Simulation summary

Formula  Space group  System  Method  Remark  Result  lab value
SbTaBr8  P2/m  -  r²SCAN+D3(BJ)-ATM  -  volume 31.8 Å³/atom  -
Ga₄P₃N  P4̄3m, no. 215  -  GFN1-xTB (tight binding)  -  volume 20.1 Å³/atom  -
Ga₃AsSb₂  I4̄m2, no. 119  -  DFT-LDA  -  formation energy -0.16 eV/atom  -
In₂AlGaN₄  P3m1, no. 156  +0.8% [112̄0] uniaxial strain  GFN1-xTB (tight binding)  -  energy relative to the unstrained cell 0.295 meV/atom; uniaxial stress, positive in tension 0.787 GPa  -
PtS₂  -  two-dimensional structure  DFT (r2SCAN)  -  ionization energy 6.67 eV  -
B1 SiC  -  -  PET-MAD-S 1.6 (machine-learned potential)  -  energy relative to the R3m structure 794.1 meV/atom  -
ordered MoSe₁.₅Te₀.₅  P3m1, no. 156  -1.5% strain along the [112̄0] axis, no transverse cell relaxation  PBE+D3(BJ)  without LO-TO splitting  highest zone-center phonon frequency 345 cm-1  -
InGa₃Se₂S₂  P3m1, no. 156  -0.75% isotropic strain within the (0001) plane  MACE-MPA-0+D3(BJ) (machine-learned potential)  -  volume 24.4 Å³/atom  -
Nb₄C₃N  Pmm2, no. 25  -  DFT (PBE)  -  density of states within about 0.4 eV of the Fermi level 0.659 states/eV per atom; energy relative to the Fmm2 order -0.345 meV/atom  -
RuNi₂Si₆  P3̄m1, no. 164  -  DFT (PBE)  without LO-TO splitting  highest zone-center phonon frequency 379 cm-1  -
ordered GeTe₀.₅Se₀.₅  -  two-dimensional structure  DFT-LDA  -  ionization energy 4.68 eV  -
Sn₃S₄Se₂  -  two-dimensional structure  GLLB-SC  doubtful  mean electron effective mass 0.37 m_e  -
Re₂O₄Cl₅  P1, no. 1  +0.75% isotropic strain within the (001) plane  r²SCAN+rVV10  -  volume 21.5 Å³/atom  unstrained Re2O4Cl5 (P1): volume = 22.82 Å³/atom (diffraction)
ordered Ge₀.₁₂₅Si₀.₈₇₅  I4̄2m, no. 121  -  DFT-LDA  -  elastic constant C33 150.0 GPa; elastic constant C44 73.09 GPa; Poisson's ratio (Hill average) 0.225; Vickers hardness (empirical estimate) 9.114 GPa; longitudinal speed of sound in a polycrystal 7.856 km/s; transverse speed of sound in a polycrystal 4.679 km/s  -
Si₃As₄  P4̄3m, no. 215  -  PET-OMat-S (machine-learned potential)  -  volume 22.1 Å³/atom  -
AuAg₉In₂  P4/mmm, no. 123  +2.4% isotropic strain within the (100) plane  MACE-MPA-0 (machine-learned potential)  -  volume 18.8 Å³/atom  -
Sb₂SeTe₂  -  two-dimensional structure, isotropic in-plane strain of -1.5%  DFT (PBEsol)  -  energy relative to the unstrained cell 4.084 meV/atom; mean in-plane stress, positive in tension -1.321 N/m  -
Al₄N₃Cl₃  -  two-dimensional structure  DFT (PBE)  -  hole mass (harmonic mean over directions) 2.174 m_e  -
ordered Ga₀.₇₅Al₀.₂₅As  P4̄m2, no. 115  -1% isotropic strain within the (001) plane  PET-OMat-S (machine-learned potential)  without LO-TO splitting  highest zone-center phonon frequency 372 cm-1  -
Cd₂HgSeTe₂  I4̄m2, no. 119  -  PET-OMAD-S (machine-learned potential)  -  formation energy -0.34 eV/atom  -
YScSi₂O₇  C2, no. 5  -  PBE+D3(BJ)-ATM  -  calculated band gap 4.74 eV  -
RuCo₂PdSi₈  Pmmm, no. 47  -  optB88-vdW  -  density of states within about 0.4 eV of the Fermi level 0.324 states/eV per atom  -
LaYO3  P-3m1  -  DFT-LDA  -  hole mass (harmonic mean over directions) 7.561 m_e  -
Co₂NiBi₆O₁₈  P321, no. 150  -  PBE+U  -  formation energy -1.31 eV/atom  -
ordered Ge₁.₅Si₁.₅N₄  R3, no. 146  +2.4% isotropic strain within the (101̄0) plane  DFT (PBE)  doubtful  hole mass (harmonic mean over directions) 1.293 m_e; energy relative to the unstrained cell 16.16 meV/atom  -
Pa₃Sb₄  I4̄3d, no. 220  -1% [110] uniaxial strain  MACE-MPA-0 (machine-learned potential)  -  energy relative to the unstrained cell 0.867 meV/atom; uniaxial stress, positive in tension -1.039 GPa  -
half-Heusler ErNiSb  -  -  DFT (r2SCAN)  -  net magnetic moment 1.00 μB/atom  -
Ag₄CuNiSn₂  Pm, no. 6  +0.8% isotropic strain within the (100) plane  PET-OMat-S (machine-learned potential)  -  volume 17.6 Å³/atom  -
FePd  R3̄m, no. 166  -3% isotropic strain within the (101̄0) plane  MEAM (force field)  -  volume 13.3 Å³/atom  -
BaSr₂Sn₃O₉  P4/mmm, no. 123  -  DFT (PBEsol)  -  lattice constant a 4.084 Å; lattice constant c 12.25 Å; density 6.604 g/cm³; mean distance to the nearest neighbour 2.205 Å; shortest distance from Sr to its first shell of neighbours 2.861 Å; longest distance from Sr to its first shell of neighbours 2.888 Å  -
AlIn₂GaAs₄  P4̄2m, no. 111  -0.8% [001] uniaxial strain  DFT (r2SCAN)  -  lowest optical phonon at the zone centre (negative if imaginary) 55.36 cm⁻¹  -
Cu₅NiSn₂  Pm, no. 6  +1.6% [001] uniaxial strain  DFT (PBEsol)  -  calculated band gap 0.00 eV  -